| Compound | Space group | Method | Bulk modulus K [GPa] | experiment |
|---|---|---|---|---|
| barium indium vanadium oxide (Ba$_2$InVO$_6$) | #225 | r2SCAN meta-GGA | 159 | - |
| Li9Ba2Cu19 | P-3m1 | r2SCAN+rVV10 | 35 | - |
| Ba$_2$C$_{20}$F$_3$ | #47 | r2SCAN meta-GGA | 94 | - |
| tantalum tungsten germanide (TaW$_2$Ge) | #129 | r2SCAN meta-GGA | 226 | - |
| lutetium scandium phosphide (LuScP$_2$) | #123 | r2SCAN meta-GGA | 97 | - |
| B2 RuAl | - | r2SCAN meta-GGA | 222 | bulk modulus = 208 GPa (polycrystal, experimental column of Table 8) |
| titanium gallium aluminum antimonide (TiGa$_{23}$Al$_8$Sb$_{32}$) | #35 | r2SCAN+rVV10 | 56 | - |
| lithium holmium yttrium telluride (Li$_2$HoYTe$_4$) | #10 | r2SCAN meta-GGA | 38 | - |